DFT results

crystal	symmetry	system	experiment	theory	result
B2 TiFe	-	-	a = 2.976 Å	DFT-PBE	unit-cell parameter a 2.950 Å
Ga2AlPAs2	Pm, No. 6	-	-	DFT-PBEsol	unit-cell parameter a 6.851 Å; lattice parameter b 3.957 Å; length of lattice vector c 9.683 Å
chalcopyrite copper indium disulfide	I-42d, No. 122	germanium replacing indium (Ge_In), substitution level 1/8	-	DFT (r2SCAN)	unit-cell parameter a 5.517 Å; length of lattice vector c 11.09 Å; ⟨d⟩ from the doped site to its 4 NNs 2.451 Å; relative change in mean atomic volume -0.501 %
CaIn2Si2	P4mm, No. 99	lanthanum replacing calcium (La_Ca), dopant: La, 16.7%	-	DFT-PBEsol	unit-cell parameter a 4.384 Å; length of lattice vector c 7.099 Å; ⟨d⟩ from the doped site to its 9 NNs 3.247 Å; relative change in mean atomic volume 0.478 %
BaAg2SnS4	I222, No. 23	-	a = 6.854, b = 7.127, c = 8.117 Å (diffraction, on the paper's own axes), density 5.003 g/cm³ (orthorhombic, single crystal, X-ray density)	DFT (r2SCAN)	unit-cell parameter a 6.848 Å; lattice parameter b 7.238 Å; length of lattice vector c 8.192 Å; ρ_calc 4.908 g cm⁻³; ⟨d_NN⟩ 2.534 Å; minimum atomic pair distance r_min 2.406 Å
ordered ZnS0.6Se0.4	R3m, No. 160	-	-	DFT-PBE	unit-cell parameter a 3.925 Å; length of lattice vector c 48.20 Å; ρ_calc 4.501 g cm⁻³; ⟨d_NN⟩ 2.385 Å; minimum atomic pair distance r_min 2.350 Å
SrZn2Sb2	P-3m1, No. 164	-	a = 4.503, c = 7.721 Å (polycrystal)	DFT-PBEsol	unit-cell parameter a 4.476 Å; length of lattice vector c 7.603 Å
t-zirconium oxide	-	niobium replacing zirconium (Nb_Zr), substitution level 1/8	-	DFT (r2SCAN)	unit-cell parameter a 3.600 Å; length of lattice vector c 5.197 Å; ⟨d⟩ from the doped site to its 4 NNs 2.005 Å; relative change in mean atomic volume -0.724 %
MgSn5O6	Pmm2, No. 25	-	-	r2SCAN+rVV10	unit-cell parameter a 3.778 Å; lattice parameter b 11.41 Å; length of lattice vector c 4.766 Å; ρ_calc 5.771 g cm⁻³; ⟨d_NN⟩ 2.128 Å; average bond length from Sn to its 4 closest atoms 2.206 Å
GaAlO3	R32, No. 155	germanium replacing aluminum (Ge_Al), substitution level 1/8	-	DFT-PBEsol	unit-cell parameter a 4.925 Å; length of lattice vector c 13.31 Å; ⟨d⟩ from the doped site to its 6 NNs 2.039 Å; relative change in mean atomic volume 2.069 %
Li5TiNAs2	P4/mmm, No. 123	scandium replacing titanium (Sc_Ti), substitution level 1/4	-	DFT-PBEsol	unit-cell parameter a 5.538 Å; length of lattice vector c 4.037 Å; ⟨d⟩ from the doped site to its 2 NNs 2.102 Å; relative change in mean atomic volume 2.802 %
ordered SnAs0.75P0.25	Pm-3m, No. 221	selenium replacing phosphorus (Se_P), substitution level 1/4	-	DFT-PBE	unit-cell parameter a 5.781 Å; ⟨d⟩ from the doped site to its 6 NNs 3.004 Å; relative change in mean atomic volume 1.224 %
ordered Mg0.5Cd0.5Te	R3m, No. 160	indium replacing magnesium (In_Mg), -2% biaxial strain in the (0001) plane (cubic {111}), 1 in 7 substituted	-	DFT-PBEsol	unit-cell parameter a 4.487 Å; length of lattice vector c 23.03 Å; ⟨d⟩ from the doped site to its 4 NNs 2.900 Å; relative change in mean atomic volume 1.311 %
LiFe6Ge4	R-3m, No. 166	-	a = 5.045, c = 19.66 Å (rhombohedral, hexagonal axes); LiFe6Ge4 (monoclinic, C2/m): density 7.1 g/cm³ (directly measured, not X-ray density)	DFT-PBEsol	unit-cell parameter a 4.961 Å; length of lattice vector c 19.15 Å; ρ_calc 7.720 g cm⁻³; ⟨d_NN⟩ 2.424 Å; minimum atomic pair distance r_min 2.409 Å
ThCr2Si2-type BaRu2As2	I4/mmm, No. 139	germanium replacing arsenic (Ge_As), substitution level 1/10	-	DFT-PBE	unit-cell parameter a 4.213 Å; length of lattice vector c 12.20 Å; ⟨d⟩ from the doped site to its 4 NNs 2.452 Å; relative change in mean atomic volume -0.182 %
ordered Ge0.1Si0.9	R3m, No. 160	arsenic replacing silicon (As_Si) (site 9 of 9), substitution level 1/36	-	DFT (LDA)	unit-cell parameter a 3.846 Å; ⟨d⟩ from the doped site to its 4 NNs 2.419 Å; relative change in mean atomic volume 0.028 %
In2TeSe	Pmn21	-	-	r2SCAN+D3(BJ)	unit-cell parameter a 4.182 Å; lattice parameter b 17.49 Å; length of lattice vector c 7.191 Å
CoPtPdNi	Pmmm, No. 47	-	-	DFT-PBE	unit-cell parameter a 3.636 Å; lattice parameter b 3.819 Å; length of lattice vector c 3.858 Å
cubic BZO	-	vanadium replacing zirconium, substitution level 1/8	-	DFT-PBEsol	unit-cell parameter a 4.164 Å; ⟨d⟩ from the doped site to its 6 NNs 1.998 Å; relative change in mean atomic volume -1.914 %
ordered Ga0.75Al0.25N	P-43m, No. 215	-	-	DFT-PBEsol	unit-cell parameter a 4.466 Å
SnSi3	R3m	P substituting for Si (next to 4 Si), 1 in 21	-	DFT-PBE	unit-cell parameter a 4.081 Å; length of lattice vector c 19.92 Å; ⟨d⟩ from the doped site to its 4 NNs 2.432 Å; relative change in mean atomic volume -0.127 %
aluminium oxide	R3m, No. 160	lead replacing aluminum (Pb_Al) (6-fold site), substitution level 1/14	-	DFT (r2SCAN)	unit-cell parameter a 3.060 Å; length of lattice vector c 17.43 Å; ⟨d⟩ from the doped site to its 6 NNs 2.285 Å; relative change in mean atomic volume 4.338 %
SnSSe	Pm, No. 6	-	-	PBE+D3(BJ)	unit-cell parameter a 6.486 Å; lattice parameter b 3.751 Å; length of lattice vector c 11.82 Å; ρ_calc 5.305 g cm⁻³; ⟨d_NN⟩ 2.635 Å; β (conventional cell) 90.06 deg
delta-tungsten mononitride	-	antimony replacing tungsten (Sb_W), dopant: Sb, 12.5%	-	DFT-PBE	unit-cell parameter a 2.868 Å; length of lattice vector c 3.245 Å; ⟨d⟩ from the doped site to its 6 NNs 2.623 Å; relative change in mean atomic volume 11.36 %